DFT results

With HSE06, we obtain for NiGe₂O₅ in P1̄, no. 2 an enthalpy of formation of -1.6 eV per atom.

With r²SCAN+rVV10, we obtain for SrMoAs2 in I-42d (no spin) a calculated density of 5.44 g cm⁻³, an energy of cohesion of 3.84 eV per atom and a total DOS at the Fermi energy of 1.165 per eV per atom.

With r²SCAN+rVV10, we obtain for a (1 1̄ 1)-oriented surface of PdTe₇O₁₅ in P1, no. 1 a surface energy σ of 0.6 J m-2.

With r²SCAN, we obtain for MoTl₂O₆ in P321, no. 150 a magnetization M of 0.0 μB per atom.

With r²SCAN+U+rVV10, we obtain for Tc₃ScCu₃PrO₁₂ in R3̄, no. 148 a bulk elastic modulus of 224 GPa.

With r²SCAN+rVV10, we obtain for InHgSbTe in Cmmm, no. 65 a calculated density of 6.37 g cm⁻³, an energy relative to competing phases of 104 meV per atom, an energy of cohesion of 2.29 eV per atom and a total DOS at the Fermi energy of 0.01 per eV per atom.

With r²SCAN, we obtain for In₈AgCr in P4/nmm, no. 129 a largest atom-resolved magnetic moment of 3.23 Bohr magnetons, a magnetization of 0.00 T and a Fermi-level spin polarization magnitude of 0.00 %.

With r²SCAN0, we obtain for BeLi₂Cl₄ in R3̄, no. 148 a magnetization M of 0.0 μB per atom.

With r²SCAN, we obtain for ZnGaAsPo in P3m1 an enthalpy of formation of -0.3 eV per atom.

Calculations on PtScGe₂As₅ in P3m1, no. 156 with r²SCAN+rVV10 yield an enthalpy of formation of -0.4 eV per atom.

With r²SCAN+DMFT at 600 K with a fixed double counting, we obtain for Zr2Nb4Mn12Ga9C9 in C2/m (double counting: fixed, bands: r2scan, kelvin: 600) a magnetic-ion contribution to the states at the poorer edge of the DMFT gap (0 if there is no gap or a wide band sets it) of 0.00 %.

With r²SCAN, we obtain for NiMn₃Sc₂ in R3̄m, no. 166 a shear modulus of 51 GPa and an E-modulus of 126 GPa.

Calculations on KTi2F7 in I4/mmm with r²SCAN+U yield a largest atom-resolved magnetic moment of 0.66 Bohr magnetons, a magnetization of 0.00 T and an energy gain of the FM state over the most stable alternative spin configuration of -15 meV per magnetic atom.

Calculations on TiCa₂F₆ in Immm, no. 71 with r²SCAN+U yield a calculated density of 3.51 g cm⁻³ and an energy relative to competing phases of 10 meV per atom.

Calculations on Ga₈Si in C2/m, no. 12 with r²SCAN yield a magnetization M of 0.0 μB per atom.

Calculations on a (1 3 0)-oriented surface of PtFr₂Sb₂ in Cmcm, no. 63 with r²SCAN+rVV10 yield a surface energy σ of 0.3 J m-2.

With r²SCAN+rVV10, we obtain for Y2Te2S in C2/m a calculated band gap of 1.4 eV.

Calculations on GaTl₃Sb₄ in P4̄3m, no. 215 with r²SCAN yield a calculated density of 6.91 g cm⁻³, an energy relative to competing phases of 103 meV per atom, an energy of cohesion of 2.39 eV per atom and a total DOS at the Fermi energy of 0.04 per eV per atom.

Calculations on TiSr₃O₅ in P4/mmm, no. 123 (no spin) with r²SCAN yield an enthalpy of formation of -3.2 eV per atom.

With G0W0@r²SCAN, with r²SCAN's spin-orbit correction, we obtain for AlGaZnAs₂Se in P3m1, no. 156 (light: 638, lifetime: 1, gap: G0W0, bands: semilocal) a calculated absorber band gap in the cell of 1.95 eV.

Calculations on the (100) surface of Ra2BaWO6 in Fm-3m with r²SCAN (remark: perhaps lowered by a distortion) yield a surface energy σ of 0.7 J m-2.

Calculations on GeTaO₄ in Pnna, no. 52 with r²SCAN yield an enthalpy of formation of -2.4 eV per atom.

Calculations on Ba3YWAs5 in C2/c with r²SCAN yield an enthalpy of formation of -1.1 eV per atom.

With r²SCAN, we obtain for Mn₃P in Pm3̄m, no. 221 a mean atomic volume of 12 Å^3/atom. Experiment gives Mn3P (I-4) a volume of 12.13 Å³/atom (diffraction).

Calculations on Zn₂ScGe₃ in P3m1, no. 156 with r²SCAN yield a calculated density of 5.69 g cm⁻³, an energy relative to competing phases of 29 meV per atom, an energy of cohesion of 3.39 eV per atom and a total DOS at the Fermi energy of 0.13 per eV per atom.

With HSE06, we obtain for Zn3GaN3 in P2/m a calculated band gap of 1.2 eV.

With r²SCAN+U, we obtain for IrNi₂O₅ in Cc, no. 9 a largest atom-resolved magnetic moment of 1.56 Bohr magnetons and a magnetization of 0.14 T.

Calculations on TcMgSr₃O₆ in R3̄c, no. 167 with r²SCAN yield an enthalpy of formation of -2.7 eV per atom.

With r²SCAN+rVV10, we obtain for the (110) surface of Tl2SeS in P4/mbm a surface energy σ of 0.3 J m-2.

Calculations on Fe3TiO5F3 in Pm with r²SCAN+U yield a shear modulus of 77 GPa and an E-modulus of 199 GPa.

With r²SCAN+rVV10, we obtain for In₂Co₃P₄ in P2₁/m, no. 11 an enthalpy of formation of -0.3 eV per atom.

Calculations on NaCa6Ni3O12 in C2 with r²SCANh yield an enthalpy of formation of -2.3 eV per atom.